PBEsol predicts that Ag3AlGa2O6 in C2/m, #12 has a lattice constant a of 5.111 Å, a lattice constant b of 8.852 Å, a lattice constant c of 6.379 Å, a density of 6.998 g/cm³, a mean distance to the nearest neighbour of 1.976 Å and a β of the conventional cell of 105.5 °. r2SCAN gives Ag3TaSSe3 in R3m, #160 a lattice constant a of 8.639 Å, a lattice constant c of 11.00 Å, a density of 5.421 g/cm³ and a mean distance to the nearest neighbour of 2.455 Å. r2SCAN gives Sc3Te2Se in P-3m1, #164 (-4.5% uniaxial strain along [0001]) a lattice constant a of 4.120 Å, a lattice constant c of 9.563 Å, a density of 5.540 g/cm³, a mean distance to the nearest neighbour of 2.816 Å, a shortest distance from Se to its first shell of neighbours of 2.719 Å and a longest distance from Se to its first shell of neighbours of 2.719 Å. r2SCAN predicts that ordered Sc0.5In0.5N in P3m1, #156 has a lattice constant a of 3.553 Å, a lattice constant c of 5.493 Å, a density of 5.193 g/cm³, a mean distance to the nearest neighbour of 2.123 Å, a shortest distance from In to its first shell of neighbours of 2.158 Å and a longest distance from In to its first shell of neighbours of 2.185 Å. As measured, GdScO3 (orthorhombic perovskite, Pnma) has a = 5.745, b = 7.931, c = 5.481 Å (Pnma setting, powder X-ray diffraction, on the paper's own axes). As measured, unstrained GdScO3 (perovskite, Pnma) has a density of 6.638 g/cm³ (from unit-cell volume). PBEsol gives orthorhombic GdScO3 (+1% uniaxial strain along [100]) a lattice constant a of 5.773 Å, a lattice constant b of 7.872 Å, a lattice constant c of 5.430 Å, a density of 6.735 g/cm³, a mean distance to the nearest neighbour of 2.116 Å and a shortest distance from Sc to its first shell of neighbours of 2.078 Å. When Cs2HfI6 (Fm-3m) is measured, a = 11.609 Å (K2PtCl6 type). HSE06 gives vacancy-ordered double perovskite Cs2HfI6 a lattice constant a of 11.90 Å, a density of 4.748 g/cm³ and a mean distance to the nearest neighbour of 3.145 Å. r2SCAN predicts that BeZnGe2As4 in I-42m, #121 has a lattice constant a of 5.537 Å, a lattice constant c of 10.99 Å, a density of 5.120 g/cm³ and a mean distance to the nearest neighbour of 2.321 Å. r2SCAN gives RbSrCaO6I in R3 (at 5 GPa) a lattice constant a of 6.108 Å, a lattice constant c of 13.99 Å, a density of 4.805 g/cm³, a mean distance to the nearest neighbour of 2.046 Å, a shortest distance from I to its first shell of neighbours of 1.867 Å and a longest distance from I to its first shell of neighbours of 1.876 Å. r2SCAN predicts that ordered InP0.5Sb0.5 in P3m1, #156 has a lattice constant a of 4.395 Å, a lattice constant c of 14.50 Å, a density of 5.236 g/cm³ and a mean distance to the nearest neighbour of 2.653 Å. r2SCAN predicts that Ba2HgO2Br2 in C2/m, #12 (+1.2% uniaxial strain along [001]) has a lattice constant a of 12.16 Å, a lattice constant b of 4.282 Å, a lattice constant c of 8.491 Å, a density of 5.913 g/cm³, a mean distance to the nearest neighbour of 2.580 Å and a shortest distance from Ba to its first shell of neighbours of 2.587 Å. r2SCAN gives In3Ga2P4Sb in R3m, #160 a lattice constant a of 4.131 Å, a lattice constant c of 51.18 Å, a density of 4.804 g/cm³, a mean distance to the nearest neighbour of 2.481 Å, a shortest distance from Ga to its first shell of neighbours of 2.370 Å and a longest distance from Ga to its first shell of neighbours of 2.483 Å. When unstrained CuGaTe2 (chalcopyrite, I-42d) is measured, a = 6.013, c = 11.92 Å and the density is 5.95 g/cm³ (298 K). HSE06 gives chalcopyrite CuGaTe2 in I-42d (+1.5% uniaxial strain along [001]) a lattice constant a of 6.032 Å, a lattice constant c of 12.21 Å, a density of 5.807 g/cm³, a mean distance to the nearest neighbour of 2.611 Å, a shortest distance from Te to its first shell of neighbours of 2.599 Å and a longest distance from Te to its first shell of neighbours of 2.647 Å. r2SCAN gives Si4C3Ge in P-43m (at 16 GPa) a lattice constant a of 4.533 Å, a density of 3.939 g/cm³, a mean distance to the nearest neighbour of 1.939 Å, a shortest distance from C to its first shell of neighbours of 1.909 Å, a longest distance from C to its first shell of neighbours of 1.909 Å and a change in volume of -7.924 %. PBEsol predicts that In2SnSTe2 in P3m1 has a lattice constant a of 4.283 Å, a lattice constant c of 10.32 Å, a density of 6.438 g/cm³ and a mean distance to the nearest neighbour of 2.949 Å. HSE06 predicts that ordered Cd0.25Zn0.75Se in R3m, #160 has a lattice constant a of 4.101 Å, a lattice constant c of 40.46 Å, a density of 5.280 g/cm³, a mean distance to the nearest neighbour of 2.486 Å, a shortest distance from Cd to its first shell of neighbours of 2.601 Å and a longest distance from Cd to its first shell of neighbours of 2.645 Å. r2SCAN gives Zr3NiO in Cmcm, #63 (-0.75% biaxial strain in the (010) plane) a lattice constant a of 3.310 Å, a lattice constant b of 11.01 Å, a lattice constant c of 8.721 Å, a density of 7.278 g/cm³, a mean distance to the nearest neighbour of 2.360 Å and a shortest distance from O to its first shell of neighbours of 2.288 Å. When Ga2O3 (R-3c) is measured, a = 4.979, c = 13.429 Å (α (corundum type), 297 K, X-ray diffraction) and the density is 6.44 g/cm³ (alpha). r2SCAN predicts that alpha-Ga2O3 in R-3c, #167 has a lattice constant a of 4.985 Å, a lattice constant c of 13.44 Å, a density of 6.457 g/cm³, a mean distance to the nearest neighbour of 1.925 Å, a shortest distance from Ga to its first shell of neighbours of 1.925 Å and a longest distance from Ga to its first shell of neighbours of 2.073 Å. r2SCAN predicts that InGaAl2N4 in Amm2, #38 (-1% biaxial strain in the (001) plane) has a lattice constant a of 3.188 Å, a lattice constant b of 6.393 Å, a lattice constant c of 9.240 Å, a density of 5.194 g/cm³, a mean distance to the nearest neighbour of 1.923 Å and a shortest distance from In to its first shell of neighbours of 2.088 Å. r2SCAN predicts that HfZrSi2O8 in I-4, #82 (-1.2% biaxial strain in the (001) plane) has a lattice constant a of 4.672 Å, a lattice constant c of 10.62 Å, a density of 6.503 g/cm³, a mean distance to the nearest neighbour of 1.721 Å, a shortest distance from Zr to its first shell of neighbours of 2.123 Å and a longest distance from Zr to its first shell of neighbours of 2.280 Å. r²SCAN+D3(BJ) predicts that BiGaSe2Te in P21/m (at 3 GPa) has a lattice constant a of 6.745 Å, a lattice constant b of 3.870 Å, a lattice constant c of 9.944 Å, a density of 7.276 g/cm³, a mean distance to the nearest neighbour of 2.607 Å and a mean distance from the Ga site to its 3 nearest neighbours of 2.471 Å. r2SCAN predicts that LiTlZrF6 in P312, #149 (-3% biaxial strain in the (0001) plane) has a lattice constant a of 5.252 Å, a lattice constant c of 6.242 Å, a density of 4.639 g/cm³, a mean distance to the nearest neighbour of 2.089 Å, a shortest distance from F to its first shell of neighbours of 1.999 Å and a longest distance from F to its first shell of neighbours of 2.012 Å. r2SCAN predicts that PdCuAsO in P4/nmm, #129 has a lattice constant a of 3.911 Å, a lattice constant c of 8.615 Å, a density of 6.576 g/cm³ and a mean distance to the nearest neighbour of 2.224 Å. r2SCAN gives Rb2YScS4 in P-3m1, #164 a lattice constant a of 3.958 Å, a lattice constant c of 15.24 Å, a density of 3.477 g/cm³ and a mean distance to the nearest neighbour of 2.848 Å. r2SCAN gives Cd2OS in P3m1, #156 (at 0.5 GPa) a lattice constant a of 3.849 Å, a lattice constant c of 6.345 Å, a density of 5.566 g/cm³, a mean distance to the nearest neighbour of 2.280 Å, a shortest distance from O to its first shell of neighbours of 2.179 Å and a longest distance from O to its first shell of neighbours of 2.290 Å.